Simulation summary

potassium fluoride (Fm-3m) / r2SCAN0 / cell volume per atom 18.6 A^3/atom [lab value: volume = 19.11 Å³/atom (diffraction)]
Nb3Mn3Si2B (P-62m) / r2SCAN meta-GGA / formation energy from the elements -0.55 eV atom⁻¹
SrAlO2F (P63/mmc) / r2SCAN meta-GGA / calculated minimum direct band gap 5.10 eV
Li3MgBe2P3 (lithium magnesium beryllium phosphide) (I4mm) / HSE06 hybrid DFT / calculated minimum direct band gap 1.99 eV